First-principles data

Crystal; Symmetry; System; Functional; Remark; Result; measured
TaC; F-43m; -; r2SCAN meta-GGA; -; "electronic density of states near the Fermi level (within about 0.2 eV) 0.319 states/eV per atom; Fermi-surface average of v_F 7.621 10⁵ m/s"; -
AgAl3; P4/mmm; -; GGA-PBEsol; -; V/N 16.3 Å³/atom; -
TiHfGeSi3; C2; +1% [100] uniaxial strain, lateral dimensions fixed; GGA-PBE; -; electronic density of states near the Fermi level (within about 0.2 eV) 0.344 states/eV per atom; -
fluorite titania; -; -; GGA-PBE; -; V/N 9.4 Å³/atom; TiO2 (P42/mnm): volume = 10.39 Å³/atom (diffraction)
Ti2PbBaO6; Fm-3m; -; GGA-PBE; -; formation energy -2.67 eV/atom; -
Hf2TiVN4; P4mm; -; r2SCAN meta-GGA; -; V/N 10.5 Å³/atom; -
hcp Y; P63/mmc; +2.4% biaxial strain in the (0001) plane, other dimensions held; PET-OMat-S (machine-learned potential); -; "strain energy 9.485 meV/atom; average in-plane stress (σ_xx + σ_yy)/2 (tensile > 0) 1.915 GPa"; -
Ag2PdH4; I4/mmm; -; GGA-PBE; -; formation energy 0.18 eV/atom; -
WSe3 (tungsten triselenide); Pm-3m; -; GGA-PBEsol; doubtful; Fermi-surface average of v_F 5.599 10⁵ m/s; -
VTi4CN4; Immm; (001) biaxial strain, ε = -0.5%; DFT-LDA; -; electronic density of states near the Fermi level (within about 0.2 eV) 0.459 states/eV per atom; -
SnSb2Te4; -; two-dimensional structure, +3% equibiaxial in-plane strain; GGA-PBEsol; -; IP 5.10 eV; -
Al5NiW2; P4/mmm; -; EAM (force field); -; "Voigt–Reuss–Hill shear modulus 25.17 GPa; VRH Young's modulus 70.63 GPa; elastic stiffness c11 136.7 GPa; elastic stiffness c12 130.1 GPa; elastic stiffness c13 104.2 GPa; elastic stiffness c33 145.6 GPa"; -
ZnHgSeTe; R3m; cell parameters taken from CdZnSeTe; MACE-MPA-0+D3(BJ) (machine-learned potential); -; frequency of the lowest Γ-point optical mode (negative values denote imaginary frequencies) 24.88 cm-1; -
Al3Ga3Sb5P; P3m1; -; GGA-PBE; -; formation energy -0.16 eV/atom; -
PtNi; R-3m; sheared by +1.5% between the [0001] and [11-20] axes; GGA-PBEsol; -; computed band gap E_g 0.00 eV; unstrained Pt0.5Ni0.5 (alloy, disordered fcc, Fm-3m): band gap = 0 eV (a metal, no gap)
spinel CdY2S4; -; (001)-plane biaxial strain: +1%, cell clamped out of plane; r2SCAN meta-GGA; without LO-TO splitting; top zone-centre optical mode 326 cm-1; -
MgGeSi2As4; I-4; -; GGA-PBEsol; -; formation energy -0.03 eV/atom; -
Ga2Sn2Te5; P-3m1; cell parameters taken from Ge2Ga2Te5; r2SCAN+rVV10; -; computed band gap E_g 0.00 eV; -
AuIn2Sb3; P-3m1; cell parameters taken from In2GaSb3; GGA-PBEsol; -; electronic density of states near the Fermi level (within about 0.2 eV) 0.528 states/eV per atom; -
Na2TaNbO6; P4mm; -; MACE-MPA-0 (machine-learned potential); -; V/N 12.9 Å³/atom; -
SnGe3Se3Te; Pm; -; DFT-LDA; -; formation energy -0.19 eV/atom; -
Si5GeN8; Pm; (001) biaxial strain, ε = +0.75%; GFN1-xTB (tight binding); -; "hole conductivity effective mass (directional harmonic mean) 1.839 m_e; strain energy 1.289 meV/atom; average in-plane stress (σ_xx + σ_yy)/2 (tensile > 0) 2.368 GPa"; -
ZrAlYO5; Amm2; under 6 GPa; DFT-LDA; -; hole conductivity effective mass (directional harmonic mean) 1.891 m_e; -
SiGe; Pmma; +0.5% biaxial strain in the (001) plane; HSE06@PBE; -; computed lowest direct bandgap 1.155 eV; -
Al2In3BN6; P31m; -0.5% axial strain in the [0001] direction; PBE0@PBE; -; computed band gap E_g 2.53 eV; -
W2GaCuO8; P2; (100) biaxial strain, ε = +0.75%; GGA-PBEsol; doubtful; hole conductivity effective mass (directional harmonic mean) 3.027 m_e; -
α-dicobalt silicide; -; FM ordering; RPBE; -; net magnetic moment μ 0.22 μ_B/atom; -
KBiHf2O6; Amm2; +2.4% biaxial strain in the (001) plane, other dimensions held; PET-OMAD-S (machine-learned potential); -; "strain energy 17.71 meV/atom; average in-plane stress (σ_xx + σ_yy)/2 (tensile > 0) 8.021 GPa"; -
ReMoP2Cl2; P-6m2; -; PBE+D3(BJ); -; formation energy 0.17 eV/atom; -
W2CrO9; P4/mmm; on the lattice of W2MoO9; MS2; -; computed band gap E_g 0.00 eV; -
cubic lead zirconium oxide; Pm-3m; -; PBE+U; -; computed lowest direct bandgap 2.465 eV; -
Al2Rh; P4/mmm; -; GGA-PBEsol; -; V/N 16.7 Å³/atom; -